DFT results

## GeTiO4 (Pmn21)
rigid-ion Morse (force field) results
average volume per atom: 9.9 Å³/atom

## L12 TaCo3 (Pm-3m), -1.5% biaxial strain in the (110) plane
DFT-PBEsol results
average volume per atom: 11.4 Å³/atom
measured: unstrained TaCo3 (Pm-3m): volume 12.36 Å³/atom (diffraction)

## HfZrMo2Si2 (Pmc21), -1.6% biaxial strain in the (001) plane
DFT (LDA) results
calculated band gap: 0.00 eV

## La5LuO9 (P3m1)
PET-OMat-S (machine-learned potential) results
average volume per atom: 16.0 Å³/atom